Task: estimate the DFT-PBEsol result for Fe₂Pd (Immm, no. 71).
Answer: density 9.526 g/cm³ and ⟨d_NN⟩ (Fe site, 12-fold coordination) 2.639 Å

Q: What does HSE06@PBE give for hexagonal GST-147 (+1% strain applied along the [0001] axis) (remark: doubtful: the step to a band edge, which was taken from another method's bands, may not hold here)?
A: The calculated minimum direct band gap is 0.332 eV.

Task: estimate the DFT (LDA) result for S₆Sn₂V (P3̄m1, no. 164).
Answer: net magnetic moment μ 0.1 μB/atom

Task: estimate the DFT-PBE result for La₂MgO₆Ti (P4/mmm, no. 123).
Answer: volume per atom 12 Å³ per atom
Measurements on La2MgO6Ti (P21/c) find a volume of 12.10 Å³/atom (diffraction).

Task: estimate the DFT-PBEsol result for CdO₆Ti₂Zn (R3, no. 146).
Answer: cell length a 5.161 Å, c 14.22 Å, density 5.611 g/cm³, ⟨d_NN⟩ 1.927 Å, minimum distance from Zn to its nearest neighbors 2.035 Å and maximum first-shell Zn–neighbour separation r_max 2.240 Å

Q: What does DFT-PBE give for cubic double perovskite Ba₂O₆ReZn?
A: The largest atomic spin magnetic moment is 0.711 Bohr magnetons.

Q: What does DFT-PBE give for GaInSeTe (Ima2, no. 46) (remark: without LO-TO splitting)?
A: The maximum zone-center phonon frequency (no LO-TO splitting) is 244 cm-1.

Task: estimate the CHGNet 0.3.0+D3(BJ) (machine-learned potential) result for a 2D form of ordered AlTe₀.₅Se₀.₅.
Answer: lowest q = 0 optical phonon frequency ν_opt (minus sign if imaginary) 22.81 cm-1

Task: estimate the DFT (LDA) result for ScIn2P2Bi (P-6m2).
Answer: volume per atom 28 Å³ per atom

Task: estimate the DFT-r2SCAN result for TiV₂ (Fd3̄m, no. 227) (-1.5% strain applied along the [111] axis).
Answer: calculated bandgap energy 0.0 eV

Task: estimate the PET-OMat-S+D3(BJ) (machine-learned potential) result for CoNbSn half-Heusler (under biaxial strain of +1.5% in the (001) plane, other dimensions fixed).
Answer: ΔE vs. the undeformed cell 9.125 meV/atom and average in-plane stress (tensile positive) 5.574 GPa

Task: estimate the DFT-PBEsol result for magnesium tin nitride (R3m, no. 160).
Answer: enthalpy of formation -0.3 eV per atom